DFT results

OsRuAl4 [#12] by PET-MAD-S 1.6 (machine-learned potential) (remark: without LO-TO splitting) -> highest phonon wavenumber at q = 0 (without LO–TO splitting) 458 1/cm
Hf4C3N [#166], +1.2% equibiaxial strain in (11-20) by DFT-PBEsol -> length of lattice vector a 3.267 Å, c 32.06 Å, density 12.96 g/cm³, average nearest-neighbor distance ⟨d_NN⟩ 2.275 Å, shortest C–neighbor distance in the first coordination shell 2.253 Å, maximum first-shell C–neighbour separation r_max 2.357 Å
HgTiNSb [P3m1], at 6 GPa by DFT-PBE -> relative volume change -12.84 %
ZrVC2 [P4/mmm], -1.5% biaxial strain in the (001) plane by DFT-r2SCAN -> DOS at the Fermi level 0.477 states/eV per atom, avg. Fermi velocity v_F 4.107 10⁵ m/s, energy difference ΔE with respect to the unstrained lattice 9.338 meV per atom, average in-plane stress (tensile positive) -9.190 GPa
TaNbSe2S2I4, two-dimensional (2D) nanosheet, uniaxial strain ε_yy = +3%, y in-plane and ⊥ shortest lattice vector by DFT (LDA) -> electron affinity χ 3.98 eV
ScZnAlO4 [#160], +2% equibiaxial strain in (0001) by rigid-ion Morse (force field) -> cell volume per atom 10.9 Å³/atom
Ga2PAs [P-4m2], +1% biaxial strain in the (100) plane by DFT-PBE -> calculated VBM–CBM gap 0.56 eV; vs experiment: unstrained GaP0.5As0.5 (alloy, F-43m): band gap 2.05 eV
scandium tantalate [#109] by PET-OMat-S (machine-learned potential) -> min. optical phonon freq. at Γ (imag. as negative) 89.84 1/cm
tetragonal BaTiO3 [P4mm] by DFT-PBEsol -> cell volume per atom 12.8 Å³/atom; vs experiment: volume 12.81 Å³/atom (298 K, diffraction)
InGaP2 [#115], in the unit cell of InGaAs2 by DFT (LDA) -> bulk modulus 44 GPa
TaNbS2Te2 [#187], -3% equibiaxial strain in (0001) by r2SCAN+rVV10 -> DOS within ~0.2 eV of E_F 0.997 states/eV per atom
In5BN4P2 [#156], +1% equibiaxial strain in (0001) by DFT-PBEsol -> strain perpendicular to the (0001) plane -0.560 %
PbPdS2 [#74] by DFT-r2SCAN -> CBM effective mass 0.33 mₑ
SrAl2HfO6 [#155], at p = 12 GPa by HSE06@PBE -> calculated VBM–CBM gap 5.85 eV
Sc2RuFeO6 [#12] by DFT-PBEsol (remark: doubtful) -> ΔE_f -1.87 eV per atom
Ca2RuSnO6 [#123], in the unit cell of Pb2RuSnO6 by DFT-PBE -> magnetic moment 0.20 μB/atom
ScTaB2 [#31], +0.75% equibiaxial strain in (010) by DFT-PBEsol -> DOS within ~0.2 eV of E_F 0.518 states/eV per atom, energy difference ΔE with respect to the unstrained lattice 1.880 meV per atom, average in-plane stress (tensile positive) 3.458 GPa
Ca2TiZrO6 [#123] by DFT-PBEsol (remark: doubtful: it includes the strain energy of another functional's geometry) -> ΔE_f -3.17 eV per atom
GeSiO4 [#4], +0.75% [001]/[010] shear strain by PET-OMat-S (machine-learned potential) -> energy difference ΔE with respect to the unstrained lattice 0.162 meV per atom, shear stress 0.427 GPa
In3GaN4 [#6] by DFT-HSE06 (remark: doubtful: it includes the strain energy of another functional's geometry) -> total energy with respect to the Cm configuration with 42% unlike-atom pairs -7.182 meV per atom
Ge6O [#162], at p = 5 GPa by GFN1-xTB (tight binding) (remark: doubtful: this method may have relaxed the cell to another structure than the given one) -> cell volume per atom 17.5 Å³/atom
ZrNiSi2 [#31] by MACE-MPA-0 (machine-learned potential) -> G_H 67.00 GPa, VRH-averaged elastic modulus E 174.8 GPa
cubic barium disilicide [#213] by DFT-PBE (remark: without LO-TO splitting) -> highest phonon wavenumber at q = 0 (without LO–TO splitting) 343 1/cm; vs experiment: BaSi2 (orthorhombic, Pnma): highest zone-centre phonon 486 cm⁻¹ (film, Raman microscopy)
cubic double perovskite Pb2LuNbO6 by DFT-PBEsol -> min. optical phonon freq. at Γ (imag. as negative) -186.1 1/cm